Simulation summary

Cu₂NiTa [#99]; DFT-r2SCAN; electronic DOS in a window of about ±0.2 eV centered on the Fermi energy 0.506 states/eV per atom; avg. Fermi velocity v_F 4.602 10⁵ m/s
rhombohedral Ni₃Se₂ [#155]; DFT-r2SCAN; E_f -0.29 eV atom⁻¹ [experiment: formation enthalpy = -179.5 kJ/mol (298.15 K, direct reaction calorimetry)]
Sc2YAl2N5 [R3m]; SOGGA; V/N 10.6 Å^3/atom
CsRb2SbF6 [R3]; CAM-B3LYP; calculated direct gap E_g,dir 8.674 eV
AlAsO₄ [#141]; MS0 (remark: doubtful); m_h* (harmonic average over directions) 1.634 m₀
Cd₂Mg₄OS₅ [#8]; DFT-r2SCAN; m_h* (harmonic average over directions) 0.584 m₀; Γ-point frequency of the computational cell's topmost phonon branch 492.4 cm^-1; formation energy referenced to the P3m1 phases of CdMg₂O₃ and CdMg₂S₃ 47.03 meV atom⁻¹
Au₃Mo [#59]; EAM (force field); V/N 17.3 Å^3/atom
SnGe3S8 [C2/m]; optB88-vdW; V/N 21.1 Å^3/atom
Cs₃KLi₂P₂ [#6], sheared by +3.38% between the [001] and [010] axes; r2SCAN+D4 (remark: without LO-TO splitting); highest phonon wavenumber at q = 0 (without LO–TO splitting) 521 cm^-1
As₃In₅PSb [#44]; PET-OMAD-S (machine-learned potential); V/N 28.8 Å^3/atom
HfSi [#63]; HISS; electronic DOS in a window of about ±0.2 eV centered on the Fermi energy 0.191 states/eV per atom
Hf₂S₆Zr [#8], +2% [100] uniaxial strain; DFT-HSE06; calculated E_g 1.80 eV
Ge4SSeTe2 [R-3m]; DFT-r2SCAN (remark: doubtful: the gap is so narrow that the bands may be inverted); conduction-band effective mass 0.04 m₀
AgBa₂Sb [#160]; DFT-PBEsol (remark: without LO-TO splitting); highest phonon wavenumber at q = 0 (without LO–TO splitting) 111 cm^-1
O₇Sc₂Ti₂ [#12], lattice parameters set to Sc₂Si₂O₇ values; TASK; calculated direct gap E_g,dir 4.654 eV
AgCoSe₂ [#12]; MACE-MPA-0+D3(BJ) (machine-learned potential); Γ-point frequency of the computational cell's topmost phonon branch 256.4 cm^-1
PbSn₃Te₄ [#65]; SG4; V/N 31.3 Å^3/atom
LiN₃ [#12]; DFT-PBEsol; V/N 10.6 Å^3/atom
CdIn2GeN4 [I-42m]; DFT-PBEsol; E_f -0.03 eV atom⁻¹
RaSrBr4 [R-3m], +1% biaxial strain in the (0001) plane; DFT-r2SCAN; V/N 37.8 Å^3/atom
O₃PbSn [#148]; r2SCAN0; calculated E_g 5.24 eV [experiment: O3PbSn (Fd-3m): band gap = 2.8 eV (powder, UV-vis diffuse reflectance)]
ordered Mg₀.₅Zn₀.₅O [#115], biaxially strained by +1% in the (001) plane; PET-OMat-S (machine-learned potential); strain energy 0.849 meV atom⁻¹; mean in-plane stress (negative in compression) 1.091 GPa
Ge₂Hf₂NbTa [#71]; PET-OMAD-S (machine-learned potential); wavenumber of the lowest-lying optical phonon at the Brillouin zone centre (negative if imaginary) 83.02 cm^-1
Se₂TeY₂ [#71]; DFT-PBEsol; speed of sound (shear waves, polycrystal) 2.125 km/s; Debye temperature from elastic constants 224.4 K
Al₂As₃In [#44], biaxially strained by -3.6% in the (001) plane; DFT (LDA); calculated direct gap E_g,dir 0.966 eV
Ca₃NbO₉SrTa [#156]; N12; conduction-band effective mass 0.84 m₀
Ga₂S₄Sr [#97]; DFT (LDA); V/N 22.1 Å^3/atom
CdHgSTe [#8]; HSE12; calculated direct gap E_g,dir 0.911 eV; m_h* (harmonic average over directions) 0.197 m₀
K2ScSbTe3S [Pm], +1.2% uniaxial strain along [001]; MACE-MPA-0 (machine-learned potential); strain energy 0.584 meV atom⁻¹; σ (uniaxial, tension positive) 0.478 GPa
Ca4BiS2I [I4/mmm]; r2SCAN+D4; calculated E_g 1.40 eV
FeMn₂Ni [#25], at 4 GPa; DFT-PBEsol (remark: without LO-TO splitting); highest phonon wavenumber at q = 0 (without LO–TO splitting) 345 cm^-1
ordered K₂Se₀.₅Te₀.₅ [#166]; DFT-PBEsol; elastic modulus C33 25.67 GPa; elastic modulus C44 8.23 GPa; ν_VRH 0.292; longitudinal wave speed c_L in a polycrystal 3.227 km/s; speed of sound (shear waves, polycrystal) 1.749 km/s; Debye temperature from elastic constants 169.2 K